First-principles data

At the DFT-PBEsol level, the (110) surface of diamond cubic silicon (Fd-3m, #227) (7.7-Å-thick slab passivated with hydrogen) shows an electron affinity of 3.6 eV.
According to SCAN, the (001) surface of KF (Fm-3m) (21.2 Å film) has an electron affinity of 0.3 eV.
According to DFT-r2SCAN, the (100) surface of tetragonal aluminum orthovanadate (I-4m2, #119) (thickness t = 7.4 Å) has an electron affinity of 6.8 eV.
According to DFT-r2SCAN, a two-dimensional (2D) nanosheet of β-zirconium nitride chloride (thickness of 2 layers) has an electron affinity of 4.7 eV.
According to DFT-r2SCAN, the (11-20) surface of rhombohedral InGaS3 (indium gallium sulfide) (R3c, #161) (thickness t = 12.7 Å) has an electron affinity of 5.1 eV.
At the PBE0@PBE level, a two-dimensional (2D) nanosheet of BiSbO2Br2 shows an electron affinity of 4.4 eV.
According to DFT (LDA), a sheet of W2MoS3Se3 (remark: doubtful) has an electron affinity of 4.0 eV.
At the DFT-PBE level, the (11-20) surface of trigonal InGaSb2 (indium gallium antimonide) (P3m1, #156) (thickness t = 9.1 Å) shows an electron affinity of 3.8 eV.
According to DFT-PBE, the (110) surface of tetragonal Ca3BN3 (P4/mmm, #123) (thickness t = 10.0 Å) has an electron affinity of 1.4 eV.
At the r²SCAN+D3(BJ) level, a two-dimensional (2D) nanosheet of monoclinic HfZr2TiSe8 (hafnium zirconium titanium selenide) (P2/m, #10) (thickness of 2 layers) shows an electron affinity of 5.4 eV.
At the PBE+D4 level, the (001) surface of monoclinic Hg3O2Cl2 (P2_1/c, #14) (thickness t = 6.4 Å) (remark: doubtful: the cells may differ in a second way, such as a distortion that only some of them made, so their differences needn't come from the stated change) shows an electron affinity of 4.4 eV.
At the HSE06@PBE level, the (10-10) surface of wurtzite GaN (P63mc) (5.6 Å film) shows an electron affinity of 3.7 eV. In the lab, the (10-10) surface of GaN (P63mc) shows an electron affinity of 4.06 eV ((10-10) face, scanning tunnelling spectroscopy in vacuum).
At the DFT-r2SCAN level, the (11-20) surface of trigonal B2AlAsSb2 (P3m1, #156) (thickness t = 3.8 Å) shows an electron affinity of 4.0 eV.
At the DFT-PBEsol level, Cd substituting for Tl in a sheet of TlGeF3 (1 in 4) (remark: doubtful) shows an electron affinity of 3.5 eV.
According to PBE+D3(BJ), a two-dimensional (2D) nanosheet of rhombohedral BiSbSe3 (R3m, #160) (1-layer slab) (remark: doubtful) has an electron affinity of 5.0 eV.
At the revTPSS level, a two-dimensional (2D) nanosheet of BiIn2SbTe6 (remark: doubtful) shows an electron affinity of 5.1 eV.